DFT results

Formula, Symmetry, Case, experiment, Method, Result
ordered Sn0.125Ge0.75Si0.125, P3m1, "Bi substitutional on Ge (site 8 of 12), 1-in-36 replacement", -, r²SCAN, lattice parameter a 4.088 Å; average distance from the dopant site to its 4 nearest neighbors 2.800 Å; change in average atomic volume 1.833 %
Hg3ZrSe2Cl6, P21/c, -, "a = 6.633, c = 13.113 Å (diffraction, on the paper's own axes)", r2SCAN+D3(BJ), lattice parameter a 6.566 Å; lattice constant b 7.542 Å; lattice constant c 13.18 Å; β angle of the conventional unit cell 92.14 degrees
BaSr3Pd, Pm-3m, -, -, r²SCAN, lattice parameter a 6.154 Å
BaCrS3, P6_3/mmc, "Yb substitutional on Ba, 16.7% Yb substitution", -, PBEsol, lattice parameter a 6.512 Å; lattice constant c 5.476 Å; average distance from the dopant site to its 12 nearest neighbors 3.207 Å; change in average atomic volume -2.195 %